Calculated properties

When NaCl-type HgS is calculated with PET-MAD-S 1.6 (machine-learned potential) (remark: without LO-TO splitting), the highest phonon wavenumber at q = 0 (without LO–TO splitting) is 125 cm⁻¹. Measurements on HgS (cinnabar, P3121) find a highest zone-centre phonon of 347.6 cm⁻¹ (powder, Raman spectroscopy).

We ran r2SCAN+D3(BJ)-ATM on RaTiO3 (Pm-3m) and found that its hole effective mass (harmonic mean over directions) is 0.579 mₑ.

When AlZr3Ti2 (P4/mmm) is calculated with r2SCAN+SOC, the theoretical VBM–CBM gap is 0.00 eV.

We ran HSE06 on Sc3Pd2Al3Si (P-62m) and found that its lowest optical phonon frequency at Γ (imaginary shown as negative) is 108.1 cm⁻¹.

We ran r²SCAN on PtGaAgZn (P4mm) and found that its density of states within about 0.2 eV of the Fermi energy is 0.321 states/eV per atom, its directionally averaged bare plasma frequency is 8.095 eV, its free-carrier plasma energy in the ab plane is 8.377 eV, its c-axis Drude plasma frequency is 7.498 eV, its direction-averaged ρλ is 8.711 10⁻¹⁶ Ω m² and its resistivity–mean free path product in the basal plane is 8.046 10⁻¹⁶ Ω m².

We ran r²SCAN on Y2Rh6BC (Fm-3m) and found that its Poisson's ratio (Hill) is 0.319, its isotropic aggregate VP is 5.792 km/s, its polycrystalline transverse sound velocity is 2.986 km/s and its Debye temperature from elastic wave velocities is 408.9 K.

When LiTcF6 (Fm-3m) is calculated with SevenNet-0 (machine-learned potential), the compression modulus is 28 GPa.

When WPt2 (Immm) (+3% biaxial strain in the (001) plane, other dimensions held) is calculated with EAM (force field), the strain energy is 33.51 meV per atom and the mean in-plane stress σ∥ (positive = tensile) is 10.26 GPa.

When Fr2ZnH4 (I4/mmm) is calculated with SOGGA, the theoretical lowest direct bandgap is 1.447 eV.

When LaCoAl6 (P4/mmm) is calculated with GGA-PBEsol, the V/N is 18.3 Å^3/atom.

When InGaBP3 (P3m1) is calculated with GGA-PBEsol, the cell parameter a is 3.726 Å, the lattice parameter c is 9.369 Å, the density is 4.250 g/cm^3, the average nearest-neighbour interatomic distance is 2.196 Å, the minimum first-shell coordination distance d_min of B is 1.939 Å and the distance from B to its farthest first-shell neighbor is 1.939 Å.

When CaLiSb (I4/mmm) is calculated with LDA, the density of states within about 0.2 eV of the Fermi energy is 0.251 states/eV per atom.

When AgIn (I41/amd) is calculated with LDA, the density of states within about 0.2 eV of the Fermi energy is 0.333 states/eV per atom and the average band velocity magnitude at EF is 11.24 10⁵ m/s.

We ran HSE06 on CoGeN2 (P63/mmc) and found that its compression modulus is 214 GPa.

When Ga2InSb2 (P-3m1) is calculated with GGA-PBEsol, the density of states within about 0.2 eV of the Fermi energy is 0.384 states/eV per atom, the directionally averaged bare plasma frequency is 5.141 eV, the free-carrier plasma energy in the ab plane is 5.403 eV, the c-axis Drude plasma frequency is 4.573 eV, the direction-averaged ρλ is 16.54 10⁻¹⁶ Ω m² and the resistivity–mean free path product in the basal plane is 14.96 10⁻¹⁶ Ω m².

When LiCuInAlS4 (I-4) is calculated with r2SCAN+SOC, the heat of formation is -1.07 eV per atom.

We ran SCAN on Ir5CuAl4 (P4/mmm) and found that its density of states within about 0.2 eV of the Fermi energy is 0.258 states/eV per atom.

When Sr2ScNbO6 (R-3) is calculated with LC-ωPBE (remark: without LO-TO splitting), the highest phonon wavenumber at q = 0 (without LO–TO splitting) is 862 cm⁻¹.

We ran SevenNet-l3i5 (machine-learned potential) on MgGe2O5 (Cmcm) (remark: without LO-TO splitting) and found that its highest phonon wavenumber at q = 0 (without LO–TO splitting) is 811 cm⁻¹.

We ran WC on RbNaPH (P3m1) (fixed KNaPH cell) and found that its theoretical VBM–CBM gap is 1.34 eV.

When LaAuTe2 (Pnnm) is calculated with GW (G0W0@r2SCAN), the theoretical VBM–CBM gap is 1.96 eV.

We ran HSE06 on tetragonal Nb4N3 and found that its density of states within about 0.2 eV of the Fermi energy is 0.302 states/eV per atom.

We ran evGW0@PBEsol on Au3TaSe4 (P-43m) and found that its theoretical lowest direct bandgap is 1.414 eV.

We ran PET-MAD-S 1.6+D3(BJ) (machine-learned potential) on Ba3CaTe4 (Cmmm) (+2% (001) biaxial strain) and found that its V/N is 41.1 Å^3/atom.

When FePt2Ni (P4/mmm) (-0.5% (001) biaxial strain) is calculated with PET-OMat-S (machine-learned potential), the strain energy is 0.530 meV per atom and the mean in-plane stress σ∥ (positive = tensile) is -1.195 GPa.

When GaAlBP3 (P3m1) (+1.5% (0001) biaxial strain, out-of-plane dimension fixed) is calculated with rSCAN, the strain energy is 5.512 meV per atom and the mean in-plane stress σ∥ (positive = tensile) is 3.331 GPa.

When SrZn2InSi (I4mm) is calculated with r²SCAN, the resistivity ρ at 300 K is 18.4 uOhm cm.

We ran optB88-vdW on VMnIrNi (Pmmm) (under uniaxial strain of +2% in the [100] direction, other dimensions fixed) (remark: doubtful) and found that its magnetization M is 0.46 μB/atom.

When Li2NaInCl6 (R3) is calculated with CAM-B3LYP, the theoretical VBM–CBM gap is 8.10 eV.

We ran PET-OMat-S (machine-learned potential) on CaPb2Br5Cl (Cm) and found that its V/N is 35.2 Å^3/atom.

We ran GGA-PBEsol on CsRbSn2O3 (R-3m) (-2.4% (10-10) biaxial strain, out-of-plane dimension fixed) and found that its theoretical lowest direct bandgap is 0.822 eV.

When Ba2CaLaSb2 (P-4m2) is calculated with r2SCAN+SOC, the heat of formation is -0.99 eV per atom.